First-principles data

C14 Laves phase Fe<sub>2</sub>Ti (P6<sub>3</sub>/mmc) by GGA-PBEsol → density of states within about 0.4 eV of the Fermi level 1.258 states/eV per atom, spin polarisation near the Fermi level -9.09 %, largest spin moment on one atom 0.726 μB; vs experiment: ordered moment = 1.4 μB (for Fe, the largest, on the 6h site, at 4 K)